We ran r2SCAN on LaTiNbO6 (Cm) and found that its energy of formation is -3.4 eV/atom.
We ran r2SCAN on PdCd4 (Im-3m) and found that its density is 7.69 g/cm³, its cohesive energy is 1.86 eV/atom and its states at Fermi level is 0.26 per eV per atom.
We ran r2SCAN on Be2Zn intermetallic (Fd-3m, No. 227) and found that its net moment is 0.0 μB/atom.
We ran r2SCAN, from the optical spectrum on LiMg2Ga2 (P4/m) and found that its plasma energy of the free electrons is 6.38 eV.
We ran r2SCAN on SrPtSb (P-6m2) and found that its least plasma energy over polarisations is 2.85 eV, its share of sunlight that a flat surface absorbs is 51 %, its plasmonic quality −ε1/ε2 at 633 nm is 0.42, its reflectance at 633 nm is 50 %, its transmittance of daylight through a film 10 nm thick is 59 % and its contrast of the reflectance between polarisations at 633 nm is 41 points.
We ran r2SCAN+rVV10 on K2Be2O3 (R-3m) and found that its net moment is 0.0 μB/atom.
When cadmium hydroxychloride (P3m1, No. 156) is calculated with r2SCAN+D4, the volume is 15 Å³/atom. In experiments on Cd(OH)Cl (P63mc), the volume is 14.87 Å³/atom (diffraction).
We ran r2SCAN on Na2GeSe2 (P21/m) and found that its calculated least direct gap is 0.56 eV.
We ran r2SCAN on magnesium metaphosphate (C2, No. 5) and found that its static permittivity is 5.
When LiRh3 intermetallic (Imm2, No. 44) is calculated with phonons alone in PBEsol, at 300 K, the mean free path of electrons at 300 K is 6.3 nm.
We ran r2SCAN on Sr3Cd2 intermetallic (P4/mbm, No. 127) and found that its width of the hyperbolic range of photon energy is 0.00 eV, its chroma C* is 1, its lightness L* is 89, its redness a* is -1, its yellowness b* is 0.00 and its least plasma energy over polarisations is 2.95 eV.
We ran HSE06 on Tl2MoO4 (Pna21) and found that its calculated least direct gap is 4.21 eV and its calculated band gap with spin-orbit coupling is 3.79 eV.